Task: estimate the WC result for Pb5C3Ge2 (P3m1).
Answer: calculated E_gap 0.00 eV

Q: What does r2SCAN meta-GGA give for Co7Cr (P4/mmm) ((001) in-plane biaxial strain of +3%)?
A: The calculated E_gap is 0.00 eV.

Q: What does CAM-B3LYP give for CdCs2GeTe4 (I-42m)?
A: The calculated E_gap is 4.16 eV.

Task: estimate the GW (G0W0@PBEsol) result for arsenic(III) chloride (R-3).
Answer: calculated E_gap 6.38 eV

Task: estimate the r²SCAN+rVV10 result for PdSiSe3 (C2/m) (-1% uniaxial strain along [100]).
Answer: calculated E_gap 1.10 eV

Task: estimate the HSE06 hybrid DFT result for AlB2-type MnB2 (P6/mmm) (+2.25% shear strain between [1-100] and [0001]).
Answer: calculated E_gap 0.00 eV
When unstrained MnB2 (P6/mmm) is measured, the band gap is 0 eV (a metal, no gap).

Q: What does MS2 give for manganese metal (P63/mmc) (under 15 GPa pressure)?
A: The calculated E_gap is 0.00 eV.
Experiment gives Mn (P4132) at ambient pressure a band gap of 0 eV (a metal, no gap).

Task: estimate the r2SCAN meta-GGA result for Nb4Ti (I4/m) (under 3 GPa pressure).
Answer: calculated E_gap 0.00 eV

Task: estimate the MGGAC result for ordered SnS0.75Te0.25 (Cmmm).
Answer: calculated E_gap 0.00 eV

Task: estimate the HSE06 hybrid DFT result for Ni2Pd4Ti2B (I4/mmm).
Answer: calculated E_gap 0.00 eV

Task: estimate the HSE12 result for MnAu5Al (P4/mmm).
Answer: calculated E_gap 0.00 eV

Q: What does HSE06 hybrid DFT give for Hg3MnSe4 (P-43m) ((111) in-plane biaxial strain of +0.5%) (remark: doubtful)?
A: The calculated E_gap is 0.23 eV.

Q: What does DFT (PBEsol) give for PdPtCoRu (Pmmm)?
A: The calculated E_gap is 0.00 eV.

Task: estimate the HSE06 hybrid DFT result for PbCdSTe (R3m).
Answer: calculated E_gap 1.15 eV

Task: estimate the DSH result for C8H6N2S6 (P21/c) (at 0.5 GPa).
Answer: calculated E_gap 1.54 eV

Q: What does r2SCAN meta-GGA give for BiCu2Ba2SbF2 (P4mm)?
A: The calculated E_gap is 0.00 eV.

Task: estimate the HSE12s result for FeZn13 (C2/m).
Answer: calculated E_gap 0.00 eV

Task: estimate the v2-sregTM result for Mn4NbTi3 (Pmmm).
Answer: calculated E_gap 0.00 eV

Q: What does HSE06 hybrid DFT give for Y2Ti6N (P-3m1) (under 4.5 GPa pressure)?
A: The calculated E_gap is 0.00 eV.

Q: What does r2SCAN meta-GGA give for orthorhombic calcium zirconium oxide?
A: The calculated E_gap is 4.56 eV.

Task: estimate the r²SCAN+D3(BJ)-ATM result for MgGeO3 (Pbca).
Answer: calculated E_gap 3.88 eV
In experiments on it, the optical gap is 5.68 eV (polycrystal, 295 K, diffuse reflectance).

Task: estimate the HSE06 hybrid DFT result for ordered BAl1.5In0.5N3 (P1).
Answer: calculated E_gap 4.15 eV

Q: What does DFT (PBEsol) give for NaAg2GaCl6 (R3)?
A: The calculated E_gap is 1.78 eV.

Task: estimate the DFT (PBEsol) result for Co7Nb6 μ phase (under 20 GPa pressure).
Answer: calculated E_gap 0.00 eV